With r2SCAN, we obtain for RbKMg₂As₂ (P4mm) a volume of 28 Å³/atom.
Calculations on MgFePt₂ (P4/mmm) with r2SCAN+rVV10 yield a volume of 15 Å³/atom.
With r2SCAN+SOC, we obtain for SrAl2 (I41/amd) a volume of 28 Å³/atom.
Calculations on MnHfH₆ (R3̄m) with PBEsol yield a volume of 6 Å³/atom.
With r2SCAN, we obtain for PbHgSeTe (P3m1) a volume of 38 Å³/atom.
Calculations on Y₃Ru₂Au (P4/mmm) (uniaxial strain ∥ [100]: +1.5%) with r2SCAN+rVV10 yield a volume of 21 Å³/atom.
Calculations on Pd2B (P63/mmc) with AM05 yield a volume of 12 Å³/atom. Experimentally, Pd2B (Pnnm) has a volume of 12.47 Å³/atom (diffraction).
Calculations on rock-salt InP (uniaxial strain ∥ [111]: -0.75%) with HSE06 yield a volume of 21 Å³/atom. Measurements on unstrained InP (F-43m) find a volume of 25.27 Å³/atom (diffraction).
Calculations on Rb2SnMg2Te4 (C2/m) with HSE06 yield a volume of 37 Å³/atom.
Calculations on CaYIr₄ (F4̄3m) (+1% (001) biaxial strain) with HSE06 yield a volume of 18 Å³/atom.
Calculations on Ti2N2O (I4/mmm) with LDA yield a volume of 14 Å³/atom.
Calculations on SrAu₂SiSSe₃ (P1) with OFR2 yield a volume of 25 Å³/atom.